Calculated properties

formula	space group	system	theory	Poisson's ratio (Hill average)	longitudinal speed of sound in a polycrystal [km/s]	transverse speed of sound in a polycrystal [km/s]	elastic Debye temperature [K]	experimental value
rock-salt NaF	-	-	LDA	0.250	6.105	3.526	517.5	Poisson's ratio 0.24 (cubic, 293 K, polycrystal average from single-crystal data), longitudinal speed of sound 5.66 km/s (rock salt, polycrystal), transverse speed of sound 3.34 km/s (rock salt, polycrystal), Debye temperature 474.5 K (rock salt, from elastic constants)
CsBr	Pm$\bar{3}$m	lattice fixed to that of CsCl	GGA-PBEsol	0.275	3.088	1.721	176.9	unstrained CsBr (CsCl structure, Pm-3m): Poisson's ratio 0.266 (polycrystal, 298 K, Voigt-Reuss-Hill average of single-crystal constants, from single-crystal elastic constants); unstrained CsBr (CsCl type, Pm-3m): longitudinal speed of sound 2.478 km/s (single crystal, 298 K, Hill average of single-crystal constants, ultrasonic pulse), transverse speed of sound 1.413 km/s (single crystal, 286 K, Hill average of single-crystal constants, ultrasonic pulse), Debye temperature 151 K (298 K)
NaH	Fm$\bar{3}$m	pressure: 3 GPa	GGA-PBE	0.211	6.517	3.942	555.9	-
zinc-blende GaN	F$\bar{4}$3m	-	PET-OMAD-S (machine-learned potential)	0.265	7.163	4.053	596.5	GaN (P63mc): Poisson's ratio 0.255 (isotropic average of measured elastic constants), longitudinal speed of sound 7.8 km/s (from the single-crystal elastic constants), transverse speed of sound 4.44 km/s (from the single-crystal elastic constants), Debye temperature 600 K (298 K)
rock-salt SrS	-	-	GGA-PBEsol	0.233	5.166	3.049	336.5	-
ZnMgO$_2$	P$\bar{4}$m2	under biaxial strain of -0.8% in the (100) plane	GGA-PBEsol	0.364	6.674	3.085	455.6	-
CsCl-type AgSc	-	-	PET-OMAD-S (machine-learned potential)	0.333	4.421	2.213	275.4	-
fluorite CdF$_2$	-	-	GGA-PBEsol	0.368	4.888	2.233	317.9	Poisson's ratio 0.36 (fluorite, 295 K, Hill average of single-crystal constants, ultrasonic pulse), longitudinal speed of sound 4.829 km/s (fluorite, 295 K, Hill average of single-crystal constants, ultrasonic pulse), transverse speed of sound 2.26 km/s (fluorite, 295 K, Hill average of single-crystal constants, ultrasonic pulse), Debye temperature 317 K (CaF2 type, 298 K, diffraction, X-ray Debye-Waller factors)
antiperovskite InTi$_3$C	Pm$\bar{3}$m	-	GGA-PBEsol	0.240	6.943	4.060	545.8	-
MgAuSb	F-43m	-	GGA-PBEsol	0.343	3.722	1.822	216.2	-
TiSiC2	P3m1	+0.75% uniaxial strain along [11-20]	GGA-PBEsol	0.308	8.797	4.635	683.7	-
perovskite AlTi$_3$C	-	-	GGA-PBEsol	0.228	8.475	5.028	684.5	Poisson's ratio 0.25 (powder)